Simulation summary

Q: What does r2SCAN give for Sc<sub>3</sub>InN<sub>4</sub> (space group I4/mmm) (+1% uniaxial strain along [001])?
A: The calculated lowest direct band-gap energy E<sub>dir</sub> is 1.112 eV.

Task: estimate the HSEsol result for CsAgMgTe<sub>2</sub> (space group I-4m2) (on the lattice of CsAgCdTe2).
Answer: calculated lowest direct band-gap energy E<sub>dir</sub> 2.340 eV

Task: estimate the optB88-vdW result for Ca4TeSe3 (space group R-3m).
Answer: calculated lowest direct band-gap energy E<sub>dir</sub> 2.468 eV

Task: estimate the HSE06 result for Ca<sub>3</sub>MgO<sub>4</sub> (space group Cmmm) (+0.8% uniaxial strain along [001]).
Answer: calculated lowest direct band-gap energy E<sub>dir</sub> 5.611 eV

Q: What does HISS+SOC give for CaLaZnNbO6 (space group P1)?
A: The calculated lowest direct band-gap energy E<sub>dir</sub> is 5.881 eV.

Q: What does DD-r²SCANH give for Zn<sub>3</sub>NCl<sub>2</sub>I (space group Pm)?
A: The calculated lowest direct band-gap energy E<sub>dir</sub> is 3.345 eV.

Task: estimate the HSE06 result for CsNa2Sb (space group Fm-3m).
Answer: calculated lowest direct band-gap energy E<sub>dir</sub> 1.329 eV

Q: What does HSE06 give for MnZrO3 (space group R-3)?
A: The calculated lowest direct band-gap energy E<sub>dir</sub> is 4.750 eV and the largest local spin magnetic moment μ<sub>spin</sub> is 4.418 Bohr magnetons.

Task: estimate the r²SCANh result for CsBeBrCl<sub>2</sub> (space group Cc) (+2.4% uniaxial strain along [100]).
Answer: calculated lowest direct band-gap energy E<sub>dir</sub> 6.487 eV

Task: estimate the HSE06 result for RbCsAg<sub>3</sub>AuAs<sub>2</sub> (space group Cm).
Answer: calculated lowest direct band-gap energy E<sub>dir</sub> 1.324 eV and harmonic average of the effective mass of holes over crystal directions 0.462 m_e

Task: estimate the r²SCAN0+SOC result for RbAgBr<sub>2</sub> (space group R-3m).
Answer: calculated lowest direct band-gap energy E<sub>dir</sub> 4.635 eV

Task: estimate the HSEsol result for SrNbNO<sub>2</sub> (space group P4mm) (+1.5% shear strain between [100] and [001]).
Answer: calculated lowest direct band-gap energy E<sub>dir</sub> 3.276 eV
When unstrained SrNbNO2 (perovskite, I4/mcm) is measured, the band gap is 1.8 eV (powder, UV-vis diffuse reflectance spectroscopy).

Q: What does HSE06+D3(BJ) give for SnPtS<sub>3</sub>Se (space group Cm) (+1% uniaxial strain along [001])?
A: The calculated lowest direct band-gap energy E<sub>dir</sub> is 1.865 eV, the strain energy per atom is 0.866 meV per atom and the uniaxial stress (tension positive) is 1.383 GPa.

Q: What does HSE06+D3(BJ) give for Bi2S2Te (space group C2/m)?
A: The calculated lowest direct band-gap energy E<sub>dir</sub> is 1.749 eV, the arithmetic mean of the Voigt and Reuss shear moduli is 25.18 GPa, the VRH-averaged elastic modulus E is 63.01 GPa and the VRH Poisson's ratio is 0.251.

Task: estimate the GLLB-SC result for Mg<sub>5</sub>ZnS<sub>2</sub>Te<sub>4</sub> (space group P3m1) (+1.2% biaxial strain in the (0001) plane).
Answer: calculated lowest direct band-gap energy E<sub>dir</sub> 3.145 eV

Task: estimate the HSE06 result for zinc-blende CdSe (space group F-43m) (+3% biaxial strain in the (111) plane, other dimensions held).
Answer: calculated lowest direct band-gap energy E<sub>dir</sub> 1.282 eV
Experiment gives unstrained CdSe (sphalerite, F-43m) a band gap of 1.7 eV (300 K, direct).

Q: What does PBE0 give for InGaO<sub>3</sub> (space group R3c) (+1.5% biaxial strain in the (0001) plane, other dimensions held)?
A: The calculated lowest direct band-gap energy E<sub>dir</sub> is 3.939 eV.
In the lab, unstrained InGaO3 (β-Ga2O3 type, C2/m) shows a band gap of 3.3 eV (approximate).

Task: estimate the HISS result for Al<sub>2</sub>PSb (space group R3m).
Answer: calculated lowest direct band-gap energy E<sub>dir</sub> 1.622 eV

Q: What does r2SCAN give for KAgGeCl<sub>6</sub> (space group F-43m)?
A: The calculated lowest direct band-gap energy E<sub>dir</sub> is 2.127 eV.

Task: estimate the r2SCAN result for OsGaAl (space group I4mm).
Answer: calculated lowest direct band-gap energy E<sub>dir</sub> 1.446 eV

Q: What does HSE06 give for AuRhSe2 (space group R-3m)?
A: The calculated lowest direct band-gap energy E<sub>dir</sub> is 2.086 eV.

Q: What does HSE06 give for half-Heusler ScPdSb (space group F-43m)?
A: The calculated lowest direct band-gap energy E<sub>dir</sub> is 1.444 eV.

Q: What does GW (G0W0@PBE) give for RbBaSrO<sub>6</sub>Br (space group R3m)?
A: The calculated lowest direct band-gap energy E<sub>dir</sub> is 3.230 eV.

Task: estimate the HSE06 result for Lu<sub>2</sub>Zn<sub>2</sub>AsSbO<sub>2</sub> (space group P4mm).
Answer: calculated lowest direct band-gap energy E<sub>dir</sub> 1.147 eV

Q: What does SCAN+rVV10 give for GaAl<sub>6</sub>As<sub>5</sub>P<sub>2</sub> (space group R3m)?
A: The calculated lowest direct band-gap energy E<sub>dir</sub> is 1.831 eV.

Q: What does revPBE0+SOC give for In<sub>2</sub>Al<sub>5</sub>As<sub>4</sub>Sb<sub>3</sub> (space group R3m)?
A: The calculated lowest direct band-gap energy E<sub>dir</sub> is 0.725 eV.

Task: estimate the rSCAN result for In<sub>3</sub>AlO<sub>6</sub> (space group P-6m2) (+1.6% uniaxial strain along [11-20]).
Answer: calculated lowest direct band-gap energy E<sub>dir</sub> 2.200 eV

Task: estimate the DD-RSH-CAM result for Ti<sub>3</sub>Pt<sub>3</sub>Ge<sub>2</sub>Si (space group P3m1).
Answer: calculated lowest direct band-gap energy E<sub>dir</sub> 1.987 eV

Task: estimate the r2SCAN result for Ga<sub>3</sub>P<sub>2</sub>Sb (space group Cm).
Answer: calculated lowest direct band-gap energy E<sub>dir</sub> 0.292 eV
In experiments on Ga3P2Sb (alloy, F-43m), the band gap is 1.65 eV (film).

Q: What does HSE06 give for 2-MnP<sub>4</sub> (space group P-1) (-2% biaxial strain in the (010) plane)?
A: The calculated lowest direct band-gap energy E<sub>dir</sub> is 1.579 eV, the strain energy per atom is 15.27 meV per atom and the average in-plane normal stress (+ tensile, − compressive) is -8.993 GPa.
When unstrained MnP4 (monoclinic 8-layer (8L), C2/c) is measured, the band gap is 0.28 eV (single crystal, thermal gap, twice the resistivity activation energy, resistivity vs temperature).

Task: estimate the HISS result for Sn<sub>3</sub>NO<sub>4</sub>F<sub>3</sub> (space group R3).
Answer: calculated lowest direct band-gap energy E<sub>dir</sub> 3.326 eV

Q: What does r²SCANh give for B3As2Sb (space group Imm2) (+2.4% biaxial strain in the (010) plane)?
A: The calculated lowest direct band-gap energy E<sub>dir</sub> is 2.039 eV.